Computed values

At the PBEsol level, Ag2Ni7 (space group P-62m) shows an atomic volume of 12.0 A^3/atom. At the r2SCAN+D3(BJ) level, HfNbPtS6 (space group P3m1) shows an a-axis length of 3.513 Å, a c lattice constant of 16.96 Å, a ρ of 6.034 g cm⁻³, an average distance from each atom to its closest neighbor of 2.464 Å, a shortest Hf nearest-neighbour distance of 2.511 Å and a distance from Hf to its farthest first-shell neighbor of 2.512 Å. According to r2SCAN, Rh12V3Zr (space group Im-3m) has an atomic volume of 13.9 A^3/atom. According to r2SCAN, CsIrS2 (space group P63/mmc) has a formation energy of -0.83 eV/atom. According to WC, ScSi2 (space group Fm-3m) has an electronic density of states near the Fermi level (within about 0.2 eV) of 0.524 states/eV per atom and a Fermi velocity averaged over the Fermi surface of 7.224 10⁵ m/s. According to PBEsol, Fe4GaIr2Sn (space group P-4m2) (in the Fe4Ir2GaGe lattice) has a polycrystalline shear wave velocity of 2.454 km/s and a Debye temperature (elastic) of 355.1 K. At the PBEsol level, AlGa2In3P6 (space group Pm) (shear strain of +4.5% between the [010] and [100] directions) shows a directionally averaged hole effective mass (harmonic mean) of 0.210 m_0, an E(ε) − E(0) of 7.446 meV/atom and a shear stress τ of 2.340 GPa. At the SevenNet-0 (machine-learned potential) level, La3CeCu2O8 (space group Amm2) (at 2 GPa) shows an atomic volume of 14.0 A^3/atom. According to PET-OMAD-S (machine-learned potential), Mo5Ge3 (space group I4/mcm) (-1.5% uniaxial strain along [001]) has an atomic volume of 14.6 A^3/atom. According to LDA, AsSb2Te4 (space group R-3m) has a lowest ω_opt(Γ) (< 0 if imaginary) of 46.96 1/cm. At the HSE06+D3(BJ) level, HfMo2S8 (space group P-3m1) shows a calculated minimum direct band gap of 1.236 eV. According to HSE06+D3(BJ), C12H12Br2Cl2AuN2 (space group P-1) (-1.2% uniaxial strain along [100]) has a calculated bandgap energy of 0.00 eV. According to HSE06, Nb5MoRu4 (space group P4/mmm) has a calculated bandgap energy of 0.00 eV. According to evGW0@r2SCAN, AsB4P3 (space group P3m1) (shear strain of +3.6% between the [11-20] and [1-100] directions) has a calculated bandgap energy of 1.19 eV. According to PBEsol, KOTl (space group C2/m) (uniaxial strain ε = +0.8% along [100]) has an electron band mass of 0.39 m_0. According to PBEsol, BrEu2P (space group R-3m) (uniaxial strain ε = -1% along [11-20]) has an atomic volume of 26.4 A^3/atom. In experiments on unstrained BrEu2P (R-3m), the volume is 30.39 Å³/atom (diffraction). At the HSE06 level, Cu7Ni5 (space group Cmmm) (remark: doubtful) shows a formation energy of 0.02 eV/atom. At the r2SCAN level, Zn2GeAs3 (space group Cm) (on the lattice of Zn2SnAs3) shows an electronic density of states near the Fermi level (within about 0.2 eV) of 0.454 states/eV per atom. According to r2SCAN, Al2NiSe4 (space group C2/m) (in the NiCo2Se4 lattice) has an electronic density of states near the Fermi level (within about 0.2 eV) of 0.386 states/eV per atom. According to OFR2, Fe5Ir (space group P4/mmm) has a net magnetic moment μ of 2.18 μ_B/atom. At the PBEsol level, C6Hf2Ti7 (space group P1) shows an atomic volume of 12.5 A^3/atom. According to r2SCAN+rVV10, C4H7N3S2 (space group P21/c) (remark: doubtful: the cells may differ in a second way, such as a distortion that only some of them made, so their differences needn't come from the stated change) has a calculated bandgap energy of 1.61 eV. At the r2SCAN+rVV10 level, PbS2Sn (space group Amm2) ((001) biaxial strain, ε = +1%) shows an atomic volume of 25.1 A^3/atom. According to r2SCAN+rVV10, HfO6SnZr (space group P3m1) has a directionally averaged hole effective mass (harmonic mean) of 0.957 m_0.